1. LaZr2Ga2 in I4/mmm: r²SCAN V/N 23.8 A^3/atom
2. La2AuIn8 in P4/mmm, #123, substitutional Pd impurity at the Au site (Pd_Au), 1 in every 4 substituted: OFR2 (remark: doubtful: it includes the strain energy of another functional's geometry) energy of substitution -0.82 eV
3. AgAlO2 in Pna21: GW (G₀W₀@r2SCAN) calculated width of the largest electronic gap close to EF 2.477 eV, calculated HOMO-LUMO gap 2.477 eV; vs measured: band gap = 2.8 eV (powder)
4. MnFeB2 in Amm2, #38, (010) surface, 8.7-Å-thick slab: r²SCAN density of states within about 0.2 eV of the Fermi energy 0.416 states/eV per atom, spin polarization around the Fermi energy -21.03 %, highest spin magnetic moment among all atomic sites 3.352 μ_B